Ru4Cu3O12 (ruthenium copper oxide) (#204), point defect N(O), 1 in 24 | r2SCAN+D3(BJ)-ATM | density of electronic states g(E) within roughly 0.4 eV on either side of the Fermi level 0.609 states/eV per atom
La-Pd-Ga-Al compound LaPdGa2Al4 (#123), point defect Cu(Pd), 1 in 4 | OFR2 | density of electronic states g(E) within roughly 0.4 eV on either side of the Fermi level 0.232 states/eV per atom
VNbRb2O2I8 (#2) | SCAN+rVV10 | density of electronic states g(E) within roughly 0.4 eV on either side of the Fermi level 0.360 states/eV per atom | spin polarization near the Fermi level 16.93 % | largest local spin magnetic moment μ_spin 1.169 μ_B
TiMo2NbC4 (P-1), neutral C vacancy (next to 3 Mo, 2 Nb and 1 Ti), 32-atom cell | r2SCAN+D3(BJ)-ATM | density of electronic states g(E) within roughly 0.4 eV on either side of the Fermi level 0.304 states/eV per atom
W-Al compound WAl5 (#182) | r2SCAN+SOC | density of electronic states g(E) within roughly 0.4 eV on either side of the Fermi level 0.177 states/eV per atom
L12 Cu3Pd, point defect Ge(Pd), 1 in 8 | r²SCAN | density of electronic states g(E) within roughly 0.4 eV on either side of the Fermi level 0.296 states/eV per atom
L12 GaFe3 | r²SCAN | density of electronic states g(E) within roughly 0.4 eV on either side of the Fermi level 0.398 states/eV per atom | spin polarization near the Fermi level -48.72 % | largest local spin magnetic moment μ_spin 2.531 μ_B; vs experimental value: GaFe3 (Fm-3m): ordered moment 2.5 μB (for Fe)
Zr-Ti-Pd compound ZrTiPd (#107), point defect Hf(Ti), 1 in 9 | r2SCAN-L | density of electronic states g(E) within roughly 0.4 eV on either side of the Fermi level 0.799 states/eV per atom
Hf-Nb-Mo compound HfNb2Mo8 (#12), point defect Pb(Nb), 16.7% Pb | PBEsol | density of electronic states g(E) within roughly 0.4 eV on either side of the Fermi level 0.619 states/eV per atom
Sc2CoSi2 (scandium cobalt silicide) (#127), neutral point defect V(Sc), 30-atom cell | OFR2 | density of electronic states g(E) within roughly 0.4 eV on either side of the Fermi level 0.691 states/eV per atom
Ti-Pt compound Ti4Pt3 (#148), neutral point defect V(Ti) (site 2 of 3), 28-atom cell | r2SCAN+SOC | density of electronic states g(E) within roughly 0.4 eV on either side of the Fermi level 0.881 states/eV per atom
Mg2Ir2Ga (P4/mbm), neutral Ga vacancy, 40-atom cell | mBEEF | density of electronic states g(E) within roughly 0.4 eV on either side of the Fermi level 0.382 states/eV per atom
A15 Ta3Au (Pm-3n), Bi substituting for Ta, 1 in 24 | PBEsol | density of electronic states g(E) within roughly 0.4 eV on either side of the Fermi level 0.973 states/eV per atom
LaCoAs2 (lanthanum cobalt arsenide) (#139), neutral point defect V(Co), 32-atom cell | PBEsol (remark: doubtful: it relaxed to a cell whose proportions differ from the given one's by over 8%) | density of electronic states g(E) within roughly 0.4 eV on either side of the Fermi level 0.682 states/eV per atom | spin polarization near the Fermi level 6.02 % | total spin moment m_s of the cell 3.423 μ_B | largest local spin magnetic moment μ_spin 0.733 μ_B
Ti5Si3 (I4/mcm), Sn substituting for Si (10-fold site), 1 in 12 | r2SCAN+rVV10 | density of electronic states g(E) within roughly 0.4 eV on either side of the Fermi level 1.002 states/eV per atom
AlB2-type TiB2 (P6/mmm) | TPSS | density of electronic states g(E) within roughly 0.4 eV on either side of the Fermi level 0.139 states/eV per atom
Ta-Co-Al compound TaCo2Al (#225), point defect Zr(Ta), 1 in 8 | LDA | density of electronic states g(E) within roughly 0.4 eV on either side of the Fermi level 0.764 states/eV per atom | spin polarization near the Fermi level -1.58 % | total spin moment m_s of the cell 11.57 μ_B | largest local spin magnetic moment μ_spin 0.754 μ_B
Rh6SrSbAs3 (#187), neutral point defect V(Rh) (4-fold site), 33-atom cell | r²SCAN | density of electronic states g(E) within roughly 0.4 eV on either side of the Fermi level 0.485 states/eV per atom
Pt (#139), point defect Be(Pt), 1 in 36 | r²SCAN | density of electronic states g(E) within roughly 0.4 eV on either side of the Fermi level 1.321 states/eV per atom
Ir-Co-Cu-Al compound IrCo2Cu2Al5 (#12) | HSE06 | density of electronic states g(E) within roughly 0.4 eV on either side of the Fermi level 0.315 states/eV per atom
1T-PtSe2 | HSE12s (remark: doubtful: the average over energy may be far from the value at the Fermi level itself, and can even change the other way) | density of electronic states g(E) within roughly 0.4 eV on either side of the Fermi level 0.132 states/eV per atom
V4C3Si (P63/mmc), Ta substituting for V (6-fold site), 12.5% Ta | LDA | density of electronic states g(E) within roughly 0.4 eV on either side of the Fermi level 0.615 states/eV per atom
Sc4Ir7Ge6 (scandium iridium germanide) (#229) | SCAN | density of electronic states g(E) within roughly 0.4 eV on either side of the Fermi level 0.368 states/eV per atom
Ru-Ir-Ga compound RuIr6Ga (#123), neutral point defect V(Ru), 32-atom cell | PBEsol | density of electronic states g(E) within roughly 0.4 eV on either side of the Fermi level 0.833 states/eV per atom
ω-WB2, point defect Pd(W), 6.25% Pd | HSE06 | density of electronic states g(E) within roughly 0.4 eV on either side of the Fermi level 0.202 states/eV per atom
C15 V2Ta (#227), point defect Ag(V), 1 in 16 | r2SCAN+SOC | density of electronic states g(E) within roughly 0.4 eV on either side of the Fermi level 0.799 states/eV per atom
Ti6Ir7Al16 (Fm-3m) | r²SCAN | density of electronic states g(E) within roughly 0.4 eV on either side of the Fermi level 0.529 states/eV per atom
Ru2Al3 (I4/mmm), Ti substituting for Ru, 1 in 10 | r²SCAN | density of electronic states g(E) within roughly 0.4 eV on either side of the Fermi level 0.258 states/eV per atom
kagome FeGe, point defect Re(Ge) (site 2 of 2), 1 in 18 | PBEsol | density of electronic states g(E) within roughly 0.4 eV on either side of the Fermi level 0.863 states/eV per atom | spin polarization near the Fermi level -45.38 % | total spin moment m_s of the cell 22.63 μ_B | largest local spin magnetic moment μ_spin 1.449 μ_B
CaCo6As4 (calcium cobalt arsenide) (#187), point defect Ir(Co) (11-fold site), 1 in 18 | HSE06 | density of electronic states g(E) within roughly 0.4 eV on either side of the Fermi level 0.429 states/eV per atom
Ta-Fe-Pt compound TaFePt2 (#123) | r²SCAN | density of electronic states g(E) within roughly 0.4 eV on either side of the Fermi level 0.592 states/eV per atom | spin polarization near the Fermi level 3.19 % | largest local spin magnetic moment μ_spin 2.055 μ_B
Ba2Ru3O10 (barium ruthenium oxide) (#2) | PBEsol | density of electronic states g(E) within roughly 0.4 eV on either side of the Fermi level 0.580 states/eV per atom